Calculated properties

According to DFT-r2SCAN, Sr7PbO8 (space group Fm-3m) has a net magnetic moment μ of 0.00 μ_B/atom.
According to DFT-r2SCAN, Sc4Hf3O12 (space group P-1) has an elastic shear modulus of 74 GPa and a modulus of elasticity in tension of 192 GPa.
At the DFT-r2SCAN level, Be4TeSe3 (space group I-42m) shows an E_f of -0.79 eV/atom.
At the DFT-r2SCAN level, NdZnPO (space group P4/nmm) (remark: 4f moments left out) shows a net magnetic moment μ of 0.00 μ_B/atom. When NdZnPO (trigonal rhombohedral bilayer triangular lattice, R-3m) is measured, the saturation moment per atom is 0.42 μB (single crystal, in a saturating field, magnetization).
At the DFT-r2SCAN level, the (100) surface plane of ZrNi4Cd (space group F-43m) (spin-unpolarized) shows a surface energy per unit area of 2.15 J/m2.
At the DFT-r2SCAN level, MgIrZn (space group Imma) shows a calculated E_g of 0.00 eV.
According to DFT-r2SCAN, the (001) surface plane of NaNi34Zn23GaGe5 (space group Cmmm) has an oxygen adsorption energy calculated with the r²SCAN functional of 0.03 eV, an E_ads of CO (r2SCAN) of -1.75 eV and an atomic oxygen adsorption energy minus CO adsorption energy from the r²SCAN meta-GGA of 1.78 eV.
At the DFT-r2SCAN level, a He interstitial (He_i) in NaRh5P3 (space group Pnma) shows a binding energy E_b of one inserted He atom of -1.92 eV, a ΔV on adding one He atom of 4.4 Å3 and a M_tot(host cell + one He atom) − M_tot(host cell) of 0.00 μB.
At the r2SCAN+rVV10 level, Pb2Bi2Cu2O4TeSe (space group P4/nmm) shows a mass per unit volume of 9.12 g/cm³, a signed distance to the hull of all other phases (positive above) of 21 meV/atom and a cohesive energy of 3.90 eV/atom.
At the DFT-r2SCAN level, Tc3Co (space group Pmmn) (remark: the magnetic order is undecided) shows a largest site-resolved magnetic moment of 1.63 μB, a magnetic polarization J of 0.31 T, an abs((N_↑ − N_↓)/(N_↑ + N_↓)) at E_F of 20 % and an energy by which FM order is favored over the best competing order of 1 meV per magnetic atom.
At the DFT-r2SCAN level, CsAuSn15Te15 (space group P1) shows a bulk modulus of 23 GPa.
According to r2SCAN+D4, LiOH·H2O (space group Ima2) has an elastic shear modulus of 17 GPa and a modulus of elasticity in tension of 45 GPa.
According to DFT-HSE06, Si41C39 (space group Cm) has a calculated E_g of 2.82 eV.
According to DFT-HSE06, Li53N18H (space group P3m1) has a mass per unit volume of 1.72 g/cm³ and a signed distance to the hull of all other phases (positive above) of 7 meV/atom.
At the DFT-r2SCAN level, Lu3Co (space group Pnma) shows an E_f of -0.10 eV/atom.
According to r2SCAN+rVV10, MgIn4Te4 (space group R-3m) has an elastic shear modulus of 14 GPa and a modulus of elasticity in tension of 35 GPa.
According to DFT-r2SCAN, SnSi2P3 (space group P4/m) has an E_f of -0.08 eV/atom.
At the DFT-r2SCAN level, the (110) surface plane of BaSrAlTaO6 (space group F-43m) shows a surface energy per unit area of 1.37 J/m2.
According to r2SCAN+rVV10, ZnAu2SnTe4 (space group I-42m) has a calculated E_g of 0.00 eV.
At the DFT-r2SCAN level, TmV17B36 (space group Cmmm) (remark: 4f moments left out) shows a net magnetic moment μ of 0.00 μ_B/atom.
At the DFT-r2SCAN level, GdYFeSc3O6(O2)3 (space group P1) shows an E_f of -2.80 eV/atom.
According to r2SCAN+rVV10, the (10-14) surface plane of Sb7Te (space group R-3m) has a surface energy per unit area of 0.31 J/m2.
According to r2SCAN+rVV10, SrCaNCl (space group R3m) has an E_f of -1.81 eV/atom.
According to DFT-r2SCAN, the (031) surface plane of Hf2Ta4Rh5Ir2Sb7 (space group P1) (remark: may be polar) has a surface energy per unit area of 1.80 J/m2.
According to vdW-DF-cx, Ga3PSe2 (space group R3m) has a mass per unit volume of 4.75 g/cm³ and a signed distance to the hull of all other phases (positive above) of 19 meV/atom.
At the DFT-r2SCAN level, Sc7HfV7O28(CO4) (space group Cm) shows a net magnetic moment μ of 0.00 μ_B/atom.
According to r2SCAN+rVV10, ZnInAl2AsSe4 (space group P1) has an atomic volume of 24.8 A^3/atom.
At the r2SCAN+U level, Cu7V12O33 (space group P-1) (remark: the magnetic order is undecided) shows a net magnetic moment μ of 0.02 μ_B/atom.
At the DFT-r2SCAN level, the (110) surface of Mg2Nb2O7 (space group C2/m) shows a surface energy per unit area of 0.96 J/m2.
According to DFT-r2SCAN, Co7Ge4 (space group Cmcm) has a net magnetic moment μ of 0.76 μ_B/atom.
At the DFT-r2SCAN level, Ag7Au2 (space group P-31m) shows an elastic shear modulus of 29 GPa and a modulus of elasticity in tension of 81 GPa.
According to r2SCAN+rVV10, Cs3Ba2Ca8Ge4As2 (space group I4/mmm) (remark: the magnetic order is undecided) has a net magnetic moment μ of 0.04 μ_B/atom.